Simulation summary

compound  symmetry  experiment  method  shear modulus [GPa]  Young's modulus [GPa]  Poisson ratio  density [g/cm³]  hydrostatic bulk modulus [GPa]  universal anisotropy index
CoGaCrO$_{4}$  P4$_{1}$22, tetragonal  -  r2SCAN+U  82.2  218  0.33  5.65  209  0.12
Sc$_{6}$CoRu  I4/mmm, tetragonal  -  r²SCAN  38.7  98.8  0.28  4.30  72.7  0.49
CrSi$_{2}$  I4/mmm, tetragonal  CrSi2 (C40, P6222): density 4910 kg/m³, or 4.91 g/cm³; CrSi2 (P6222): shear modulus 147 GPa, Young's modulus 354.6 GPa (single crystal), Poisson's ratio 0.18, bulk modulus 172 GPa (single crystal)  r²SCAN  191  442  0.16  5.16  214  0.27
Ba$_{3}$Bi$_{4}$O  P2$_{1}$/c, monoclinic  -  r2SCAN+rVV10  11.4  30.3  0.33  7.38  28.3  1.1
Ag$_{3}$V$_{4}$O$_{12}$  P1, triclinic  -  r²SCAN  23.0  62.3  0.35  4.91  57.6  3.1
Ba$_{2}$PtAg$_{2}$  C2/m, monoclinic  -  r²SCAN  14.5  38.5  0.32  7.38  35.5  0.21
ZrTi2Al2  P4/mbm  -  r²SCAN  73.1  179  0.22  4.44  106  0.25
SrV$_{3}$O$_{8}$  C2/m, monoclinic  -  r2SCAN+U  36.1  90.3  0.25  3.62  51.2  1.2
ZnAl$_{2}$SiO$_{6}$  C2/c, monoclinic  -  r²SCAN  27.8  71.6  0.29  2.78  39.6  4.5
NiCu$_{4}$Au  C2/m, monoclinic  -  r²SCAN  50.4  138  0.37  11.5  170  1.6
Zn$_{2}$Sn$_{2}$Sb$_{3}$As  C2, monoclinic  -  r2SCAN+rVV10  28.8  73.2  0.27  5.70  53.2  0.55
Sr(N$_{3}$)$_{2}$  Fddd, orthorhombic  density 2.73 g/cm³, bulk modulus 49.1 GPa  r²SCAN  19.1  49.8  0.30  2.73  39.0  0.76
K$_{2}$CdAu$_{4}$S$_{4}$  Ibam, orthorhombic  -  r²SCAN  8.7  23.8  0.37  6.68  31.2  0.45
W4Cr9  R-3m  -  r²SCAN  105  278  0.32  11.8  265  0.25
Fr$_{2}$PbBr$_{2}$Cl$_{2}$  I4/mmm, tetragonal  -  r2SCAN+rVV10  6.8  18.1  0.34  5.10  18.9  5.0
NiPt  R-3m, rhombohedral  -  r²SCAN  104  269  0.30  15.7  221  0.52